Calculated properties

compound	space group	case	method	remark	result	measured
strontium sulfide	-	(110) film, slab thickness of about 8 Å	HSE06@PBE	-	calculated band gap 3.21 eV	-
Rb₄F₂BrCl	#83	-	revPBE+D3(BJ)	doubtful	hole mass (harmonic mean over directions) 1.366 m_e	-
TaNb2C3	Immm	(001) surface, 9.5 Å film	PET-OMAD-S (machine-learned potential)	-	surface energy 3.13 J/m2	-
Ru₃NiSi₈	#221	-	GGA-PBE	-	calculated band gap 0.00 eV	-
Zr₃CN(0001) slab	#148	10.5 Å thick film	GGA-PBEsol	-	mean distance to the nearest neighbour 2.190 Å; distance between the film's outermost nuclei 9.120 Å; shortest distance between two atoms 2.090 Å	-
NbWO₄(010) slab	#65	10.6 Å thick film	GGA-PBE	-	work function 4.59 eV	-
HfTi₂CN₂	#139	-	PET-MAD-S 1.6 (machine-learned potential)	-	formation energy -1.66 eV/atom	-
Al₈Cu₂RhTi	#89	neutral point defect V_Al, supercell size: 24 atoms	GGA-PBEsol	-	mean outward shift of the defect site's first shell of neighbours -0.383 Å; largest shift of a host atom 2.363 Å	-
orthorhombic indium monosulfide	-	-	DFT-LDA	-	formation energy -0.69 eV/atom	formation enthalpy -33 kcal/mol (298 K)
zinc selenide	-	neutral point defect V_Zn, Zn-rich case, periodic cell with 32 atoms	PBE+D3	doubtful: it includes the strain energy of another functional's geometry	formation energy 3.17 eV	-
3R-tungsten disulfide	#160	-	r²SCAN+rVV10	-	mean electron effective mass 0.52 m_e	-
niobium iron antimonide half-Heusler	-	neutral point defect Sb_Nb, supercell size: 24 atoms	r²SCAN	-	calculated widest gap near the Fermi level 0.788 eV; calculated gap between filled and empty levels 0.788 eV	undoped NbFeSb (F-43m): band gap 0.51 eV (at an unstated temperature, from high-temperature transport measurements)
Hg₂MgLi₄Ge	#160	-	GGA-PBEsol	-	density of states within about 0.2 eV of the Fermi level 0.247 states/eV per atom; shear modulus (Hill average) 20.88 GPa; Young's modulus (Hill average) 53.78 GPa; elastic constant C11 81.25 GPa; elastic constant C12 27.65 GPa; elastic constant C13 16.43 GPa	-
KBiS2	R-3m	-	PET-MAD-S 1.6+D3(BJ) (machine-learned potential)	-	volume 26.8 Å³/atom	volume 27.18 Å³/atom (293 K, diffraction)
vacancy-ordered double perovskite Rb2SnCl6	Fm-3m	-	PET-OMAD-S (machine-learned potential)	-	formation energy -1.54 eV/atom	formation enthalpy -1529 kJ/mol (powder, 298 K, solution calorimetry)
Ag2Ti3TeP6O24	R3	-	GGA-PBEsol	-	formation energy -2.22 eV/atom	-